* Ta3P5 in Cmcm, #63, (010) plane strained biaxially by -1.5%: DFT (r2SCAN) volume 18.5 A^3/atom
* BaSrLa2Ag8 in Immm, #71: PET-MAD-S 1.6 (machine-learned potential) volume 26.5 A^3/atom
* CdAl2S4 (cadmium aluminum sulfide) in P-42m, #111: DFT (r2SCAN) volume 22.6 A^3/atom [observed: CdAl2S4 (I-4): volume 22.82 Å³/atom (diffraction)]
* SrIn2P2 in R-3m, #166: DFT (r2SCAN) volume 26.5 A^3/atom [observed: SrIn2P2 (P63/mmc): volume 25.86 Å³/atom (90 K, diffraction)]
* Ca3SeSiC2 in Cmmm, #65: hybrid DFT (HSE06) volume 25.3 A^3/atom
* TaPd6Sn in P4/mmm: BEEF-vdW volume 16.4 A^3/atom
* SrZn2AlSi in Imm2: DFT-LDA volume 18.2 A^3/atom
* PbCdSn2Se4 in C2/m, #12: DFT (PBEsol) volume 25.9 A^3/atom
* Mg3WAs3 in Cmcm: HSE12s volume 19.8 A^3/atom
* Sr2Cu2HgO2Se2 in I4/mmm: HISS volume 18.8 A^3/atom
* L12 Fe3Pt, (110) plane strained biaxially by +2.4%: r²SCAN+rVV10 volume 13.1 A^3/atom [observed: unstrained Fe3Pt (Pm-3m): volume 12.97 Å³/atom (diffraction)]
* SrCo2Ge2 in I4/mmm, #139: PBEsol+U volume 17.0 A^3/atom
* YAlF6 in Fm-3m, #225, (001) plane strained biaxially by +1.5%: hybrid DFT (HSE06) volume 16.2 A^3/atom
* K3RbGe2As4 in Cm, #8, under uniaxial strain of +2% in the [100] direction: MACE-MPA-0+D3(BJ) (machine-learned potential) volume 30.7 A^3/atom
* Cs4Cd2SnSi in Amm2, #38: OFR2 volume 41.7 A^3/atom
* BaSnF6 (barium hexafluorostannate) in R-3, #148: DFT (r2SCAN) volume 14.6 A^3/atom
* Pd2B in Pnnm, #58, (100) plane strained biaxially by -1.2%: DFT (r2SCAN) volume 12.6 A^3/atom [observed: unstrained Pd2B (Pnnm): volume 12.47 Å³/atom (diffraction)]
* PdCd in Pnma, #62: SevenNet-0 (machine-learned potential) volume 17.6 A^3/atom [observed: PdCd (P4/mmm): volume 16.64 Å³/atom (diffraction)]
* Ni2Cu2Al in I4/mmm, #139, (001) plane strained biaxially by +1%: DFT (PBEsol) volume 11.3 A^3/atom
* AuPd2 in I4/mmm, #139: EAM (force field) volume 15.5 A^3/atom
* InGaPSb in Pmm2, #25, (100) plane strained biaxially by +1%: PET-OMat-S (machine-learned potential) volume 28.5 A^3/atom
* Ag2InBS4 in I-4, +1% biaxial strain in the (001) plane: DFT (r2SCAN) volume 20.3 A^3/atom
* PbGe4S2Se3 in R3m, #160: DFT (r2SCAN) volume 23.7 A^3/atom
* MoW3Ir2Cu2 in C222, #21: DFT (PBEsol) volume 14.1 A^3/atom